First-principles data

Experimentally, CuAlCl4 (P-42c) has an optical gap of 4.39 eV (powder, diffuse reflectance).
Task: estimate the r²SCAN+rVV10 result for α-cuprous aluminum chloride.
Answer: calculated electronic band gap 3.10 eV

Q: What does HSE06 hybrid DFT give for hexagonal antiperovskite Ba3BiN?
A: The calculated electronic band gap is 1.45 eV.

When CuGaSe2 (I-42d) is measured, the band gap is 1.68 eV (chalcopyrite).
Task: estimate the HSE06 hybrid DFT result for chalcopyrite CGSe.
Answer: calculated electronic band gap 1.36 eV

Task: estimate the HSE06 hybrid DFT result for CdInAsS in R3m, No. 160.
Answer: calculated electronic band gap 0.89 eV

Task: estimate the HSE06 hybrid DFT result for SrYGa3O7 in Cmm2, No. 35.
Answer: calculated electronic band gap 5.00 eV

Task: estimate the HSE06 hybrid DFT result for NaGaTe2 in I4/mcm, No. 140.
Answer: calculated electronic band gap 0.93 eV

Q: What does HSE06 hybrid DFT give for MgFeO4 in Cmcm, No. 63?
A: The calculated electronic band gap is 2.65 eV.

Task: estimate the HSE06 hybrid DFT result for BaCa2Si3O9 in P-1, No. 2.
Answer: calculated electronic band gap 6.51 eV

Experiment gives YMo6S8 (R-3) a band gap of 0 eV (a metal, no gap).
Q: What does r2SCAN meta-GGA give for Chevrel-phase YMo6S8 in R-3, No. 148?
A: The calculated electronic band gap is 0.00 eV.

Task: estimate the TASK result for N2S3O in P212121, No. 19.
Answer: calculated electronic band gap 2.19 eV

Task: estimate the DD-r²SCANH with spin-orbit coupling result for MgZn2Se3 in Cc, No. 9.
Answer: calculated electronic band gap 3.25 eV

Q: What does r2SCAN meta-GGA give for Ce2NiRu3Si4 in P-4m2, No. 115?
A: The calculated electronic band gap is 0.00 eV.